Simulation summary

crystal & space group & theory & average volume per atom [Å³/atom] & lab value \\
\hline
M'-TaErO$_4$ & - & r²SCAN & 12.0 & volume = 12.17 Å³/atom (diffraction) \\
rhombohedral MnCoN$_2$ & R3m & r²SCAN & 10.2 & - \\